Computed values

Na2CuP [Pnma] | DFT (r2SCAN) | theoretical band gap: 1.13 eV
tetragonal SrAu2O4 [I41/a] | hybrid DFT (HSE06) | theoretical band gap: 3.26 eV
CaCdO2 [Fd-3m] | an optimally tuned hybrid with spin-orbit coupling | theoretical band gap: 3.96 eV [expt.: Cd0.5Ca0.5O (alloy, Fm-3m): optical gap = 2.83 eV]
Mg2SbBr4 [R-3m] | hybrid DFT (HSE06) | theoretical band gap: 0.95 eV
monoclinic Cs2K2MgIn2As4 [C2/m] | hybrid DFT (HSE06) | theoretical band gap: 1.70 eV
trigonal Li13InNb14O28 [P-3] | HSE06 with spin-orbit coupling | theoretical band gap: 1.73 eV
cubic rubidium molybdate [Fd-3m] | hybrid DFT (HSE06) | theoretical band gap: 6.12 eV
cubic Y2Rh6B [Fm-3m] | DFT (r2SCAN) | theoretical band gap: 0.00 eV